Computed values

Formula & Space group & System & Theory & Remark & Result & observed \\
\hline
TiAl2 & I41/amd & -1.6% biaxial strain in the (100) plane & MACE-MPA-0 (machine-learned potential) & - & average volume per atom 15.5 Å^3/atom & unstrained TiAl2 (Cmmm): volume = 16.09 Å³/atom (diffraction) \\
Cu3Au-type PdCu$_{3}$ & - & -2% uniaxial strain along [001] & PET-OMAD-S (machine-learned potential) & - & average volume per atom 12.2 Å^3/atom & unstrained PdCu3 (Pm-3m): volume = 12.56 Å³/atom (diffraction) \\
ScCr$_{4}$C$_{4}$ & I4/m & at 6 GPa & DFT (LDA) & - & electronic density of states near the Fermi level (within about 0.2 eV) 0.775 states/eV per atom & - \\
AlB$_{4}$N$_{5}$ & I$\bar{4}$ & - & DFT (r2SCAN) & - & average electron effective mass 0.40 m0 & - \\
LaGe & Cmcm & - & HISS & - & average volume per atom 26.9 Å^3/atom & - \\
AuS$_{2}$Br & C222$_{1}$ & - & HSE06+D3 & - & length of lattice vector a 8.382 Å; unit cell dimension b 11.62 Å; c-axis lattice parameter 4.436 Å; ρ 5.240 g/cc; average nearest-neighbour interatomic distance 2.191 Å & - \\
Zr$_{3}$PdSi$_{3}$ & C2/m & +4.5% biaxial strain in the (001) plane & DFT (r2SCAN) & - & length of lattice vector a 10.63 Å; unit cell dimension b 4.081 Å; c-axis lattice parameter 12.69 Å; ρ 6.024 g/cc; average nearest-neighbour interatomic distance 2.581 Å; smallest first-neighbour distance of palladium 2.465 Å & - \\
VWRu$_{2}$Ni$_{4}$Si$_{10}$ & C2 & - & optB88-vdW & - & electronic density of states near the Fermi level (within about 0.4 eV) 0.316 states/eV per atom & - \\
InPbIO$_{6}$ & P312 & - & MACE-MPA-0 (machine-learned potential) & - & bulk elastic modulus 72 GPa & - \\
trirutile CuTa$_{2}$O$_{6}$ & - & - & TPSSh & doubtful & theoretical band gap E$_{g}$ 1.41 eV & CuTa2O6 (phase not stated): band gap = 2.4 eV \\
In$_{4}$Al$_{3}$PAs$_{6}$ & R3m & - & r2SCAN-L & - & average electron effective mass 0.07 m0 & - \\
ordered In$_{2}$SSe$_{1.5}$Te$_{0.5}$ & Pm & - & rev-vdW-DF2 & - & ΔH$_{f}$ -0.47 eV per atom & - \\
MgSn$_{2}$PbTe$_{4}$ & P2/m & on the lattice of MgSn2CdTe4 & BEEF-vdW & - & arithmetic mean of the Voigt and Reuss shear moduli 25.25 GPa; Young's modulus (Voigt–Reuss–Hill average) 64.37 GPa; ν (Hill average) 0.275; longitudinal acoustic velocity (polycrystalline average) 3.542 km s⁻¹; aggregate shear-wave velocity V$_{S}$ 1.974 km s⁻¹; Θ$_{D}$ (elastic) 207.5 K & - \\
Sb2STe2 & Imm2 & on the lattice of Ga2STe2 & OFR2 & - & electronic density of states near the Fermi level (within about 0.2 eV) 0.449 states/eV per atom & - \\
Mo$_{4}$Ru$_{5}$Al & P4/mmm & - & DFT (r2SCAN) & - & length of lattice vector a 2.826 Å; c-axis lattice parameter 17.99 Å; ρ 10.59 g/cc; average nearest-neighbour interatomic distance 2.670 Å; smallest first-neighbour distance of molybdenum 2.666 Å; longest center-to-vertex distance in the Mo coordination polyhedron 2.826 Å & - \\
FeCu$_{2}$Al$_{4}$ & I4/mmm & - & OFR2 & - & electronic density of states near the Fermi level (within about 0.2 eV) 0.480 states/eV per atom & - \\
Co$_{6}$LiZnGa$_{4}$ & I4/mmm & - & r2SCAN+SOC & - & electronic density of states near the Fermi level (within about 0.4 eV) 0.652 states/eV per atom & - \\
Nb$_{8}$Ga & I4/mmm & - & DFT (r2SCAN) & - & electronic density of states near the Fermi level (within about 0.2 eV) 0.988 states/eV per atom; c$_{11}$ 186.3 GPa; c$_{12}$ 186.8 GPa; c$_{13}$ 144.6 GPa; c$_{33}$ 222.6 GPa; c$_{44}$ 36.56 GPa & - \\
FeCo3Pd3 & R3m & - & MACE-MPA-0 (machine-learned potential) & - & c$_{44}$ 72.17 GPa; ν (Hill average) 0.306; longitudinal acoustic velocity (polycrystalline average) 5.246 km s⁻¹; aggregate shear-wave velocity V$_{S}$ 2.773 km s⁻¹; Θ$_{D}$ (elastic) 389.3 K & - \\
PdSe$_{5}$SF$_{2}$ & P1 & - & r2SCAN+rVV10 & doubtful & average electron effective mass 0.98 m0 & - \\
Pt$_{7}$Ni & Fm$\bar{3}$m & -3% uniaxial strain along [111] & DFT-PBEsol & - & average volume per atom 14.4 Å^3/atom & - \\
Sr3Ca3HfO8 & C2/m & -1% uniaxial strain along [001] & DFT-PBEsol & - & average volume per atom 15.6 Å^3/atom & - \\
In4AlN5 & Cm & - & DFT (r2SCAN) & - & smallest first-neighbour distance of indium 2.146 Å; longest center-to-vertex distance in the In coordination polyhedron 2.189 Å & - \\
Rh$_{4}$CoSi$_{2}$ & R$\bar{3}$m & spins 120° spiral & HSE12s & - & net magnetization 0.00 μB/atom & - \\